Computed values

compound, symmetry, system, experiment, theory, remark, highest zone-center phonon [cm-1]
CaNiRuSi₂, I-4m2, lattice fixed to that of CaPdRuSi₂, -, PBEsol, without LO-TO splitting, 375
Sr₂ZnNAs, P2₁/m, -, -, PET-OMat-S (machine-learned potential), without LO-TO splitting, 571
Ta₂Nb₂CN₃, Pmm2, -, -, PET-OMat-S (machine-learned potential), without LO-TO splitting, 626
chalcopyrite copper gallium diselenide, -, "(100) in-plane biaxial strain of +1%, no out-of-plane cell relaxation", unstrained CuGaSe2 (I-42d): highest zone-centre phonon 257 cm⁻¹ (polarised infrared reflectivity), PBEsol, without LO-TO splitting, 236
KrCl2, P42/mnm, -, -, BEEF-vdW, without LO-TO splitting, 512
Cu₂Ga₂Te₃S, C2, -, -, r2SCAN, without LO-TO splitting, 301
LaPtSi, I4₁md, biaxially strained by -1% in the (001) plane, -, HSE06, without LO-TO splitting, 330
La₂YO₃, P-3m1, -, -, HSE06, without LO-TO splitting, 387
CsAcS₂, P6₃/mmc, -, -, PBEsol, without LO-TO splitting, 244
ScAsSe, I4/mmm, -, -, PET-OMat-S (machine-learned potential), without LO-TO splitting, 214
InAl₂SbAs₂, Cm, -, -, PBEsol, without LO-TO splitting, 348
ZnHg4Se2Te3, I-4m2, -, -, r2SCAN, without LO-TO splitting, 178
MgNi2Al, P4/mmm, -, -, LDA, without LO-TO splitting, 370
BePbPAs, I2₁2₁2₁, -, -, PBEsol, without LO-TO splitting, 562
MgCdO2, Pmmn, -, -, PET-MAD-S 1.6 (machine-learned potential), without LO-TO splitting, 521
Al₃Y, Pm-3m, lattice fixed to that of Mg₃Y, -, PBEsol, without LO-TO splitting, 177
Ca₂LaTaO₆, R-3, "(0001) in-plane biaxial strain of +1.6%, no out-of-plane cell relaxation", -, PBEsol, without LO-TO splitting, 726
TaIrCu, Imm2, -, -, r2SCAN, without LO-TO splitting, 225
chalcopyrite AgGaS2, I-42d, -, highest zone-centre phonon 368 cm⁻¹ (a transverse E mode), PET-OMat-S (machine-learned potential), without LO-TO splitting, 333
HfTaF6, Fm-3m, on the lattice of HfVF6, -, r2SCAN, "doubtful: a missing or small moment may come from starting with too little spin, or none; without LO-TO splitting", 584
KBO2, I-42d, -, -, PBEsol, without LO-TO splitting, 1009
Mo4S7Te, R3m, -, -, HSE06, without LO-TO splitting, 461
In₃Al₄P₇, R3m, uniaxially strained by +3.6% along [1-100], -, r2SCAN, without LO-TO splitting, 466
Nb₂CuCS₂, P3m1, under 7.5 GPa pressure, -, r2SCAN, without LO-TO splitting, 650
CsTlIn₂Br₄, P2/m, -, -, AM05, without LO-TO splitting, 97
Y₂ZnGeN₄, I-4, lattice fixed to that of Sc₂ZnGeN₄, -, PBEsol, without LO-TO splitting, 774
AgCuIn₂Se₄, I-4, under 4 GPa pressure, -, r2SCAN, without LO-TO splitting, 232
HfAuCu, P4/nmm, -, -, PET-OMat-S (machine-learned potential), without LO-TO splitting, 192
In₂AlBAs₄, Amm2, lattice fixed to that of In₂AlBP₄, -, r2SCAN, without LO-TO splitting, 608
4H-germanium, P6₃/mmc, -2.4% axial strain along [11-20] at fixed cross-section, "unstrained Ge (diamond, Fd-3m): highest zone-centre phonon 300.7 cm⁻¹ (single crystal, 298 K, Raman scattering)", GFN1-xTB (tight binding), without LO-TO splitting, 243
LiAgMgSiSe3Te, P1, -, -, MACE-MPA-0 (machine-learned potential), without LO-TO splitting, 378
Sn2Cd3SeTe4, R-3m, -, -, r2SCAN+rVV10, without LO-TO splitting, 146